Computed values

rhombohedral Ba3Pb(BO3)3 (R-3, No. 148) by DFT (r2SCAN) -> electrons per atom (filled shells, B 2p) 1.1, band centre from the valence band top (filled shells, B 2p) -4.28 eV, electrons per atom (filled shells, O 2p) 5.1, band centre from the valence band top (filled shells, O 2p) -2.73 eV
monoclinic Cs2YbF5 (C2/m, No. 12) by DFT (r2SCAN) -> site moments (Yb) 0.96 μB
Ca3InSn3 (C2/m) by DFT (r2SCAN) -> states at the Fermi level 0.40 per eV per atom
Lu3Os (Pnma) by DFT (r2SCAN) -> electrons per atom (filled shells, Lu 5d) 2.0, band centre from the Fermi level (filled shells, Lu 5d) -2.03 eV, electrons per atom (filled shells, Lu 4f) 14, band centre from the Fermi level (filled shells, Lu 4f) -4.84 eV, electrons per atom (filled shells, Os 5d) 7.3, band centre from the Fermi level (filled shells, Os 5d) -2.26 eV
orthorhombic Li3Sr3Ni4N4 (Immm, No. 71) by DFT (r2SCAN) -> elastic constant (C44) 18.2 GPa, elastic constant (C55) 20.8 GPa, elastic constant (C66) 22.5 GPa
triclinic PdC10N2H10Cl6 (P-1, No. 2) by r2SCAN+rVV10 -> elastic constant (C11) 16.9 GPa, elastic constant (C12) 6.0 GPa, elastic constant (C13) 11.3 GPa, elastic constant (C22) 32.8 GPa, elastic constant (C23) 13.7 GPa, elastic constant (C33) 26.0 GPa
monoclinic HfZr2C3 (C2/m, No. 12) by DFT (r2SCAN) -> resistivity times mean free path along worst axis 31.6 ×10⁻¹⁶ Ω m²
tetragonal Ti3Sn (I4/mmm, No. 139) by DFT (r2SCAN) -> states at Fermi level with spin-orbit coupling 0.65 per eV per atom
monoclinic La4AuTeSe2 (P2/m, No. 10) by r2SCAN+rVV10 -> net spin moment (with spin-orbit coupling) 0.46 μB per formula unit
ZrTiCu (P4/mmm) by DFT (r2SCAN) -> states at the Fermi level 0.52 per eV per atom
tetragonal OsOCl3 (P4_2/mnm, No. 136) by r2SCAN+rVV10 -> formation energy -0.82 eV per atom
tetragonal CaSc2In9 (P4/mmm, No. 123) by DFT (r2SCAN) -> formation energy -0.40 eV per atom
KSr2YBr8 (P2/m) by r2SCAN+rVV10 -> energy above hull 61 meV/atom, cohesive energy 3.96 eV/atom, density 3.59 g/cm³
orthorhombic Rb2O2H2SeCl4 (Cmc2_1, No. 36) by DFT (r2SCAN) -> distance to the next valence band 0.00 eV
tetragonal La2Pt3AlGe4 (P-4m2, No. 115) by DFT (r2SCAN) -> quadrupole coupling size (Al) 7.09 MHz, highest NQR line (Al) 2.13 MHz
hexagonal Zr4InC2Te (P-6m2, No. 187) by DFT (r2SCAN) -> resistivity times mean free path along worst axis 84.1 ×10⁻¹⁶ Ω m²
monoclinic CsRbFe2Se4 (C2, No. 5) by r2SCAN+rVV10 -> electron mass (at 2° from c) 2.1 m_e, electron mass (at 2° from the normal to the bc plane) 9.6 m_e, electron mass (along b) 15 m_e
orthorhombic Pd6CuAl2 (Fmmm, No. 69) by DFT (r2SCAN) -> formation energy -0.61 eV per atom
monoclinic SrCu(OH)4·H2O (P2/c, No. 13) by DFT (r2SCAN) -> elastic constant (C46) -1.1 GPa
Cs2In3 (I4/mmm) by DFT (r2SCAN) -> reflectance (450 nm) 54 %, reflectance (550 nm) 57 %, reflectance (633 nm) 53 %, reflectance (650 nm) 53 %
tetragonal NbRu2Zn (P4/mmm, No. 123) by DFT (r2SCAN) -> colour CIELAB (L*) 82, colour CIELAB (a*) -4, colour CIELAB (b*) -2, colour CIELAB (C*) 4
La6Mg23Bi (Fm-3m) by DFT (r2SCAN) -> states at Fermi level with spin-orbit coupling 0.60 per eV per atom
monoclinic C13H13NO5 (Pc, No. 7) by r2SCAN+rVV10 -> formation energy -0.38 eV per atom
ScNbSnC (P-6m2) by DFT (r2SCAN) -> reflectance (450 nm) 44 %, reflectance (550 nm) 52 %, reflectance (633 nm) 52 %, reflectance (650 nm) 53 %
tetragonal LiPd2In (I4/mmm, No. 139) by DFT (r2SCAN) -> field gradient Vzz (Li) -0.08 ×10²¹ V/m², field gradient's asymmetry (Li) 0.00, quadrupole coupling size (Li) 0.075 MHz, highest NQR line (Li) 0.037 MHz, field gradient Vzz (Pd) 5.62 ×10²¹ V/m², field gradient's asymmetry (Pd) 0.00
α-BaCu2Se2 by DFT (r2SCAN) -> r2SCAN gap without the coupling 0.99 eV [observed: band gap 1.63 eV (diffuse reflectance)]
rhombohedral In4B6O15 (R3, No. 146) by DFT (r2SCAN) -> electrons per atom (filled shells, O 2p) 4.9, band centre from the valence band top (filled shells, O 2p) -2.78 eV
monoclinic Na2CaCeTe4 (P2/m, No. 10) by r2SCAN+rVV10 -> band centre from the valence band top (filled shells, Te 5p) -1.31 eV
monoclinic SrLaAgSe3 (P2_1/m, No. 11) by r2SCAN+rVV10 -> elastic constant (C11) 54.3 GPa, elastic constant (C12) 30.7 GPa, elastic constant (C13) 25.6 GPa, elastic constant (C22) 102 GPa, elastic constant (C23) 31.7 GPa, elastic constant (C33) 63.5 GPa
orthorhombic Li3AsSe4 (Pmn2_1, No. 31) by DFT (r2SCAN) -> electrons per atom (filled shells, As 4s) 1.5, band centre from the valence band top (filled shells, As 4s) -12.06 eV, electrons per atom (filled shells, As 4p) 2.8, electrons per atom (filled shells, Se 4p) 4.8, band centre from the valence band top (filled shells, Se 4p) -1.48 eV
monoclinic K2Ge3Br8 (C2/m, No. 12) by r2SCAN+rVV10 -> volume 33.2 Å³ per atom
rhombohedral CaCuZnAl (R3m, No. 160) by DFT (r2SCAN) -> mean Bader basin volume (Ca) 15.5 Å³, mean Bader basin volume (Cu) 24.7 Å³, mean Bader basin volume (Zn) 24.7 Å³, mean Bader basin volume (Al) 15.3 Å³